formula, space group, case, theory, result, expt.
Fe2Pt3PdNi2, Pmm2, "-2.4% uniaxial strain along [001], other dimensions held", DFT-LDA, density of states N(E) averaged over approximately EF ± 0.2 eV 0.972 states/eV per atom; spin polarization near EF -52.89 %; largest local magnetic moment (spin contribution) 3.085 μ_B, -
KMgLuH6, P3m1, -, DFT (PBEsol), electron effective mass 0.46 m_0, -
Na2Ba6TaBiO12, "R-3, rhombohedral", -, DFT-LDA, ΔEf -2.7 eV atom⁻¹, -
HgZn3Se4, "P3m1, trigonal", -, GLLB-SC, electron effective mass 0.08 m_0, -
BaCaZr2O6, "P4/mmm, tetragonal", -, HSE06@PBE, theoretical minimum direct band gap 5.138 eV, -
W2Mo3, Fmmm, -, r2SCAN meta-GGA, atomic volume 16 Å^3/atom, -
ScTaO4, "P-4m2, tetragonal", at p = 4 GPa, DFT (PBE), atomic volume 10 Å^3/atom, -
Ta2VN3, "P-6, hexagonal", -2.25% biaxial strain parallel to (0001), DFT-LDA, relative change in the (0001) interplanar spacing 1.123 %, -
Cu, Fm-3m, -, SevenNet-0 (machine-learned potential), incompressibility 143 GPa, bulk modulus 137 GPa (300 K)
rocksalt HfN, -, -, DFT (PBE), density of states N(E) averaged over approximately EF ± 0.2 eV 0.303 states/eV per atom; average vF 10.94 10⁵ m/s; Hill shear modulus 161.1 GPa; Young's modulus (Voigt–Reuss–Hill average) 402.8 GPa; elastic stiffness constant C11 581.9 GPa; elastic stiffness constant C12 112.8 GPa, "shear modulus 202 GPa (cubic), Young's modulus 530 GPa (fcc), C11 679 GPa (295 K, neutron scattering), C12 119 GPa (rock salt)"
LaCr2BO6, R32, -, MACE-MPA-0 (machine-learned potential), atomic volume 11 Å^3/atom, -
NbMoO4, "C2/m, monoclinic", +2.4% biaxial strain parallel to (010), r2SCAN meta-GGA, maximum first-shell Nb–neighbour separation r_max 2.073 Å; relative change in the (010) interplanar spacing -0.456 %, -